DFT results

1. Cu6GaGe in P-6m2, on the lattice of Cu6SnGe: LDA (VWN) density of electronic states g(E) within roughly 0.2 eV on either side of the Fermi level 0.330 states/eV per atom
2. Ga<sub>2</sub>AuLa in #166, -3% isotropic strain within the (0001) plane: WC density of electronic states g(E) within roughly 0.2 eV on either side of the Fermi level 0.519 states/eV per atom, average v<sub>F</sub> 5.470 10⁵ m/s
3. CsZnSb in P63/mmc: HLE17 hole effective mass (harmonic mean over directions) 0.095 m_e
4. CuAlCl<sub>4</sub> (cuprous aluminum tetrachloride) in #5: GW (G0W0 from HSE06) computed E<sub>g</sub> 5.55 eV [observed: CuAlCl4 (P-42c): optical gap = 4.39 eV (powder, diffuse reflectance)]
5. PtHfSi in #216: LDA computed minimum direct band gap 2.050 eV
6. AlCuTa in #74: EAM (force field) (remark: doubtful: it relaxed to a cell whose proportions differ from the given one's by over 8%; without LO-TO splitting) highest-frequency Γ mode without LO–TO splitting 445 cm⁻¹
7. PtTe<sub>5</sub> in #10: HSEsol (remark: without LO-TO splitting) highest-frequency Γ mode without LO–TO splitting 177 cm⁻¹
8. CoRuZrSi<sub>2</sub> in #119: r²SCAN electrical resistivity at 300 K 17.6 μΩ-cm
9. Al<sub>5</sub>Rh<sub>3</sub> in #42: PBEsol ΔH<sub>f</sub> -0.68 eV atom⁻¹
10. RhCuS<sub>2</sub> in #164: PET-OMat-S (machine-learned potential) largest normal-mode wavenumber at the simulation cell's Brillouin-zone center 314.1 cm⁻¹
11. LiSi (lithium monosilicide) in #156: vdW-DF ΔH<sub>f</sub> -0.07 eV atom⁻¹ [observed: LiSi (I41/a): formation enthalpy = -37 kJ/mol (at 298 K, from hydrogen sorption equilibria)]
12. Hg4SeS2Te in Pm: r2SCAN+D3(BJ)-ATM formation energy referenced to the Amm2 phases of Hg<sub>4</sub>S<sub>3</sub>Te and Hg<sub>4</sub>Se<sub>3</sub>Te 4.274 meV atom⁻¹
13. W<sub>2</sub>Nb<sub>2</sub>CN<sub>3</sub> in #156: PET-MAD-S 1.6 (machine-learned potential) K<sub>0</sub> 271 GPa
14. Ga<sub>2</sub>PbS<sub>2</sub>Se<sub>2</sub> in #66: HSE06 density ρ 5.348 g/cc, ⟨d<sub>NN</sub>⟩ 2.446 Å, lattice parameter along the a axis 6.177 Å, cell parameter along the b axis 10.61 Å, c-axis length 10.78 Å, mean distance between the lead site and the 8 closest atoms 3.182 Å
15. Al<sub>5</sub>N<sub>2</sub>P<sub>2</sub>Sb in #160, with the lattice vectors of Ga<sub>5</sub>N<sub>2</sub>P<sub>2</sub>Sb: PET-OMat-S (machine-learned potential) (remark: without LO-TO splitting) highest-frequency Γ mode without LO–TO splitting 680 cm⁻¹
16. SnMoS<sub>4</sub> in #82: PBEsol computed E<sub>g</sub> 0.20 eV